When trigonal Ba3 O2 P2 S6 (P-3m1, trigonal) is calculated with r2SCAN, the unit cell dimension a is 6.877 Å, the unit-cell parameter c is 7.829 Å, the density is 3.616 g/cm^3 and the mean nearest-neighbor separation is 2.055 Å.
We ran r2SCAN on monoclinic Al6 Bi1 Ga2 P6 Sb1 (Cm, monoclinic) (under 0.5 GPa pressure) and found that its unit cell dimension a is 27.25 Å, its unit-cell edge length b is 3.975 Å, its unit-cell parameter c is 6.887 Å, its density is 3.764 g/cm^3, its mean nearest-neighbor separation is 2.404 Å and its shortest P nearest-neighbour distance is 2.357 Å.
When orthorhombic La1 O2 Sc1 Se1 (Cmcm, orthorhombic) is calculated with HSE06, the unit cell dimension a is 5.464 Å, the unit-cell edge length b is 12.24 Å, the unit-cell parameter c is 5.389 Å, the density is 5.433 g/cm^3, the mean nearest-neighbor separation is 2.344 Å and the shortest La nearest-neighbour distance is 2.400 Å.
We ran r2SCAN on trigonal C3 Mo1 Nb1 Si1 (P3m1, trigonal) (P3m1-type order, 14% pairs of dissimilar atoms) and found that its unit cell dimension a is 3.319 Å, its unit-cell parameter c is 15.74 Å, its density is 5.593 g/cm^3 and its mean nearest-neighbor separation is 1.976 Å.
We ran HSE06 on cubic Cs2 F6 Li1 N1 (Fm-3m, cubic) (under 6 GPa pressure) and found that its unit cell dimension a is 8.175 Å, its density is 4.872 g/cm^3, its mean nearest-neighbor separation is 2.076 Å, its shortest N nearest-neighbour distance is 1.813 Å, its maximum first-shell N–neighbour separation r_max is 1.813 Å and its dilatation ΔV/V is -10.70 %.
We ran HSE06+D3 on C26H16S2 (P21/c) and found that its unit cell dimension a is 6.808 Å, its unit-cell edge length b is 10.60 Å, its unit-cell parameter c is 12.80 Å, its density is 1.422 g/cm^3, its mean nearest-neighbor separation is 1.183 Å and its β (conventional cell) is 96.91 °. In experiments on it, a = 6.792, b = 10.677, c = 12.729 Å (single crystal, 173 K, single-crystal X-ray diffraction, on the paper's own axes).
We ran r2SCAN on monoclinic Mo1 P2 (C2/m, monoclinic) (-1.2% strain applied along the [001] axis) and found that its unit cell dimension a is 8.482 Å, its unit-cell edge length b is 3.180 Å, its unit-cell parameter c is 7.400 Å, its density is 6.001 g/cm^3, its mean nearest-neighbor separation is 2.387 Å and its shortest Mo nearest-neighbour distance is 2.453 Å. In the lab, Mo1 P2 (C2/m) shows c = 7.472 Å (X-ray diffraction, on the paper's own axes).
We ran PBEsol on trigonal Cu4 Ge2 Ni5 Sb1 (P3m1, trigonal) and found that its unit cell dimension a is 4.022 Å, its unit-cell parameter c is 10.44 Å, its density is 9.245 g/cm^3 and its mean nearest-neighbor separation is 2.432 Å.
We ran r²SCAN+D3(BJ) on triclinic C18H12CuS12 (P-1, triclinic) (+1.5% (010) biaxial strain) and found that its unit cell dimension a is 6.459 Å, its unit-cell edge length b is 7.235 Å, its unit-cell parameter c is 12.21 Å, its density is 2.055 g/cm^3, its mean nearest-neighbor separation is 1.373 Å and its shortest S nearest-neighbour distance is 1.709 Å.
We ran r²SCAN+D3(BJ) on C28H24N2O4S4 (P-1) (at 1 GPa) and found that its unit cell dimension a is 4.603 Å, its unit-cell edge length b is 10.79 Å, its unit-cell parameter c is 12.41 Å, its density is 1.644 g/cm^3, its mean nearest-neighbor separation is 1.201 Å and its shortest H nearest-neighbour distance is 1.079 Å.
When monoclinic Ag3 Cu1 Ti4 Zr4 (Cm, monoclinic) (+3% (010) biaxial strain) is calculated with r2SCAN, the unit cell dimension a is 9.106 Å, the unit-cell edge length b is 8.524 Å, the unit-cell parameter c is 6.348 Å, the density is 6.812 g/cm^3, the mean nearest-neighbor separation is 2.804 Å and the shortest Zr nearest-neighbour distance is 2.916 Å.
When rhombohedral O3 Te1 (R-3c, rhombohedral) (-0.8% strain applied along the [0001] axis) is calculated with HSE06, the unit cell dimension a is 4.976 Å, the unit-cell parameter c is 12.90 Å, the density is 6.322 g/cm^3, the mean nearest-neighbor separation is 1.903 Å, the shortest Te nearest-neighbour distance is 1.903 Å and the maximum first-shell Te–neighbour separation r_max is 1.903 Å. In experiments on unstrained O3 Te1 (R-3c), a = 4.908, c = 13.061 Å (diffraction) and the density is 5.07 g/cm³.
We ran HSE06 on monoclinic C1 F1 Sr1 (C2/m, monoclinic) (-1.5% (001) biaxial strain) and found that its unit cell dimension a is 7.113 Å, its unit-cell edge length b is 4.050 Å, its unit-cell parameter c is 7.346 Å, its density is 3.740 g/cm^3, its mean nearest-neighbor separation is 2.083 Å and its shortest C nearest-neighbour distance is 1.247 Å.
We ran r2SCAN on Pd2AuAl (P4/mmm) and found that its unit cell dimension a is 2.921 Å, its unit-cell parameter c is 7.099 Å, its density is 11.97 g/cm^3 and its mean nearest-neighbor separation is 2.651 Å.
We ran r2SCAN on Sr3ZrTi2O9 (Cmmm) (at 6 GPa) and found that its unit cell dimension a is 5.577 Å, its unit-cell edge length b is 16.74 Å, its unit-cell parameter c is 3.974 Å, its density is 5.316 g/cm^3, its mean nearest-neighbor separation is 2.093 Å and its mean bond length between the Sr site and its 12 nearest neighbours is 2.797 Å.
When trigonal Cd3 S1 Sn1 Te3 (P3m1, trigonal) (+0.8% (11-20) biaxial strain) is calculated with HSE06, the unit cell dimension a is 4.740 Å, the unit-cell parameter c is 14.22 Å, the density is 5.268 g/cm^3, the mean nearest-neighbor separation is 2.774 Å, the shortest S nearest-neighbour distance is 2.563 Å and the maximum first-shell S–neighbour separation r_max is 2.741 Å.
We ran r2SCAN on karrooite (MgTi2O5) (Cmcm) (+0.8% biaxial strain in the (010) plane) and found that its unit cell dimension a is 3.768 Å, its unit-cell edge length b is 9.663 Å, its unit-cell parameter c is 10.08 Å, its density is 3.619 g/cm^3, its mean nearest-neighbor separation is 1.894 Å and its shortest O nearest-neighbour distance is 1.808 Å. As measured, MgTi2O5 (Cmcm) has a = 3.745, b = 9.728, c = 9.99 Å (diffraction, on the paper's own axes). As measured, unstrained MgTi2O5 (Cmcm) has a density of 3.58 g/cm³.
We ran r2SCAN on rhombohedral Ba2 O9 Ru3 Sr1 (R-3m, rhombohedral) (under 3 GPa pressure) and found that its unit cell dimension a is 5.648 Å, its unit-cell parameter c is 21.39 Å, its density is 6.824 g/cm^3, its mean nearest-neighbor separation is 2.144 Å, its shortest Sr nearest-neighbour distance is 2.824 Å and its maximum first-shell Sr–neighbour separation r_max is 2.856 Å.
When Mg3Y2O6 (R3m) is calculated with r2SCAN, the unit cell dimension a is 3.544 Å, the unit-cell parameter c is 41.37 Å, the density is 3.839 g/cm^3 and the mean nearest-neighbor separation is 2.019 Å.
We ran r2SCAN on rhombohedral La1 O1 P1 Zn1 (R-3m, rhombohedral) and found that its unit cell dimension a is 4.026 Å, its unit-cell parameter c is 31.54 Å, its density is 5.653 g/cm^3 and its mean nearest-neighbor separation is 2.418 Å.
We ran r2SCAN on monoclinic S1 Se2 Te1 Zn4 (Pm, monoclinic) (Pm-type order, 46% pairs of dissimilar atoms) and found that its unit cell dimension a is 6.626 Å, its unit-cell edge length b is 4.034 Å, its unit-cell parameter c is 6.977 Å, its density is 5.157 g/cm^3 and its mean nearest-neighbor separation is 2.419 Å.
We ran r2SCAN on CrRhPd6 (P4/mmm) (-3% biaxial strain in the (110) plane) (remark: doubtful) and found that its unit cell dimension a is 5.502 Å, its unit-cell parameter c is 3.818 Å, its density is 11.43 g/cm^3, its mean nearest-neighbor separation is 2.668 Å, its shortest Pd nearest-neighbour distance is 2.646 Å and its maximum first-shell Pd–neighbour separation r_max is 2.792 Å.
When rhombohedral Se1 Zn1 (R3m, rhombohedral) (+1% (0001) biaxial strain) is calculated with HSE06, the unit cell dimension a is 4.068 Å, the unit-cell parameter c is 39.31 Å, the density is 5.107 g/cm^3, the mean nearest-neighbor separation is 2.474 Å, the shortest Zn nearest-neighbour distance is 2.471 Å and the maximum first-shell Zn–neighbour separation r_max is 2.483 Å. Experiment gives unstrained Se1 Zn1 (F-43m) a density of 5.26 g/cm³ (theoretical density).
We ran r2SCAN on tetragonal C1 Si7 (P-4m2, tetragonal) (+3% strain applied along the [110] axis) and found that its unit cell dimension a is 3.691 Å, its unit-cell parameter c is 10.35 Å, its density is 2.458 g/cm^3, its mean nearest-neighbor separation is 2.230 Å, its shortest C nearest-neighbour distance is 2.092 Å and its maximum first-shell C–neighbour separation r_max is 2.092 Å.
When Ni5Si (P-62m) is calculated with PBEsol, the unit cell dimension a is 4.238 Å, the unit-cell parameter c is 3.989 Å, the density is 8.604 g/cm^3 and the mean nearest-neighbor separation is 2.442 Å.
We ran r2SCAN on Pt2Al3 (P63/mmc) and found that its unit cell dimension a is 3.912 Å, its unit-cell parameter c is 12.80 Å, its density is 9.222 g/cm^3, its mean nearest-neighbor separation is 2.512 Å, its shortest Al nearest-neighbour distance is 2.475 Å and its maximum first-shell Al–neighbour separation r_max is 2.751 Å. As measured, Pt2Al3 (phase not stated) has a density of 9.862 g/cm³ (phase stable below 1794 K, X-ray).
We ran HSE06+D3 on C5H5NO (P41212) (at 6 GPa) and found that its unit cell dimension a is 5.258 Å, its unit-cell parameter c is 12.81 Å, its density is 1.784 g/cm^3, its mean nearest-neighbor separation is 1.113 Å, its shortest C nearest-neighbour distance is 1.074 Å and its maximum first-shell C–neighbour separation r_max is 1.080 Å. In experiments on C5H5NO (P41212) at ambient pressure, a = 5.663, c = 13.645 Å (295 K, diffraction).
We ran r2SCAN on C15 TaCo2 (Fd-3m) and found that its unit cell dimension a is 6.756 Å, its density is 12.87 g/cm^3 and its mean nearest-neighbor separation is 2.526 Å. Measurements on TaCo2 (Fd-3m) find a = 6.71 Å (diffraction). Measurements on TaCo2 (α, MgZn2 type, P63/mmc) find a density of 12.73 g/cm³ (X-ray density, X-ray diffraction).
We ran r²SCAN+rVV10 on monoclinic Ga1 In3 N2 Sb2 (Pm, monoclinic) and found that its unit cell dimension a is 5.799 Å, its unit-cell edge length b is 3.251 Å, its unit-cell parameter c is 8.888 Å, its density is 6.799 g/cm^3, its mean nearest-neighbor separation is 2.263 Å and its β (conventional cell) is 91.67 °.
When Ni2SiO4 spinel (-1% strain applied along the [111] axis) is calculated with HSE06, the unit cell dimension a is 8.037 Å, the density is 5.360 g/cm^3, the mean nearest-neighbor separation is 1.768 Å, the shortest Si nearest-neighbour distance is 1.652 Å, the maximum first-shell Si–neighbour separation r_max is 1.654 Å and the average lateral strain is 0.294 %. In experiments on Ni2SiO4 (spinel, Fd-3m), a = 8.02 Å (high-pressure form). In experiments on unstrained Ni2SiO4 (spinel, Fd-3m), the density is 5.351 g/cm³ (single crystal, 298 K).
We ran PBEsol on tetragonal Ge2 Nb1 Ni1 (P4/nmm, tetragonal) (spin-unpolarized) and found that its unit cell dimension a is 3.654 Å, its unit-cell parameter c is 8.725 Å, its density is 8.465 g/cm^3 and its mean nearest-neighbor separation is 2.507 Å.
When rhombohedral F6 In1 Tl1 (R-3, rhombohedral) is calculated with r2SCAN, the unit cell dimension a is 5.241 Å, the density is 5.994 g/cm^3 and the mean nearest-neighbor separation is 2.095 Å.